First-principles data

- Ca3GeO (space group Pnma): HSE06 computed least direct gap 0.68 eV, computed band gap with spin-orbit coupling 0.63 eV; vs experimental value: Ca3GeO (Imma): band gap 0.8 eV (powder, diffuse reflectance)
- C14H14Cl2CuN2 (space group P-1): HSE06 computed least direct gap 2.42 eV
- orthorhombic RbKHgO (space group Imm2): HSE06 computed least direct gap 1.76 eV, computed band gap with spin-orbit coupling 1.19 eV, computed least direct gap with spin-orbit coupling 1.75 eV
- monoclinic C3H6O2 (space group P21/c): HSE06 computed least direct gap 6.88 eV, computed band gap with spin-orbit coupling 6.80 eV
- tetragonal Ag2MnF6 (space group P42/mnm): r2SCAN+U computed least direct gap 1.34 eV
- monoclinic Ag2Mn2GeS6 (space group C2/m): r2SCAN computed least direct gap 0.45 eV
- Hf2FeNiBi2 (space group I-42d): HSE06 computed least direct gap 1.33 eV, computed band gap with spin-orbit coupling 0.90 eV, computed least direct gap with spin-orbit coupling 1.28 eV
- Rb2CdVCl6 (space group Fm-3m): HSE06 computed least direct gap 2.94 eV
- Ac2Hg3O6 (space group C2/m): HSE06 computed least direct gap 3.89 eV, computed band gap with spin-orbit coupling 3.74 eV, computed least direct gap with spin-orbit coupling 3.92 eV
- monoclinic Pa2H4Te3 (space group C2/m): HSE06 computed least direct gap 1.22 eV, computed band gap with spin-orbit coupling 0.83 eV, computed least direct gap with spin-orbit coupling 0.97 eV
- orthorhombic Ba2GaTiS5 (space group Cmc21): HSE06 computed least direct gap 2.27 eV
- orthorhombic Sm2UN4 (space group Pbam): HSE06 (remark: 4f levels left out) computed least direct gap 2.79 eV, computed band gap with spin-orbit coupling 2.13 eV, computed least direct gap with spin-orbit coupling 2.39 eV
- reidite (zirconium orthosilicate): GW (G₀W₀@r2SCAN) computed least direct gap 6.81 eV, quasiparticle weight at valence top 0.79, quasiparticle weight at conduction bottom 0.81, computed band gap with spin-orbit coupling 6.69 eV, computed least direct gap with spin-orbit coupling 6.80 eV; vs experimental value: ZrSiO4 (phase not stated): band gap 6.5 eV
- orthorhombic RaGdCuSe3 (space group Cmcm): HSE06 computed least direct gap 2.15 eV, computed band gap with spin-orbit coupling 1.80 eV
- triclinic C20H18N2O6 (space group P-1): r2SCAN+rVV10 computed least direct gap 0.37 eV
- K3Mg2PuCl9 (space group C2/m): r2SCAN+rVV10 computed least direct gap 0.06 eV, computed band gap with spin-orbit coupling 0.00 eV
- Sn(SCN)2 (space group P-1): HSE06 computed least direct gap 3.25 eV, computed band gap with spin-orbit coupling 3.14 eV, computed least direct gap with spin-orbit coupling 3.23 eV; vs experimental value: optical gap 3.37 eV (powder, diffuse reflectance)
- CsDyMgCl6 (space group P312): HSE06 (remark: 4f levels left out) computed least direct gap 6.77 eV
- monoclinic C13H13NOS (space group P21): HSE06 computed least direct gap 3.94 eV, computed band gap with spin-orbit coupling 3.89 eV
- monoclinic lithium tetrafluoroaluminate (space group C2/c): HSE06 computed least direct gap 9.95 eV, computed band gap with spin-orbit coupling 9.95 eV
- BaAg2Se2 (space group C2/c): HSE06 computed least direct gap 2.01 eV, computed band gap with spin-orbit coupling 1.93 eV
- monoclinic Na3AuCl6 (space group P21/c): r2SCAN+rVV10 computed least direct gap 1.80 eV, computed band gap with spin-orbit coupling 1.81 eV
- rhombohedral GdSb5O12 (space group R-3m): r2SCAN computed least direct gap 3.85 eV, computed band gap with spin-orbit coupling 3.68 eV
- CsCeFeSe3 (space group Cmcm): HSE06 computed least direct gap 1.39 eV
- monoclinic Gd2Si4CN6 (space group P21/c): r2SCAN computed least direct gap 3.33 eV
- hexagonal Cs2KP (space group P63/mmc): HSE06 computed least direct gap 1.02 eV, computed band gap with spin-orbit coupling 0.81 eV
- monoclinic NaFe(PO4)F (space group C2/c): HSE06 computed least direct gap 3.67 eV
- monoclinic SrTe2O5 (space group P21/c): HSE06 computed least direct gap 4.89 eV, computed band gap with spin-orbit coupling 4.88 eV, computed least direct gap with spin-orbit coupling 4.88 eV
- monoclinic TlNdP4O12 (space group P21/c): r2SCAN (remark: 4f levels left out) computed least direct gap 5.86 eV
- CsMgScI6 (space group P312): HSE06 computed least direct gap 3.52 eV, computed band gap with spin-orbit coupling 3.15 eV, computed least direct gap with spin-orbit coupling 3.15 eV
- rhombohedral Tl2Mg(SeO3)2 (space group R-3m): HSE06 computed least direct gap 4.27 eV, computed band gap with spin-orbit coupling 3.64 eV, computed least direct gap with spin-orbit coupling 3.64 eV
- rhombohedral Ba2AlTeO6 (space group R-3m): HSE06 computed least direct gap 4.06 eV, computed band gap with spin-orbit coupling 3.58 eV, computed least direct gap with spin-orbit coupling 4.03 eV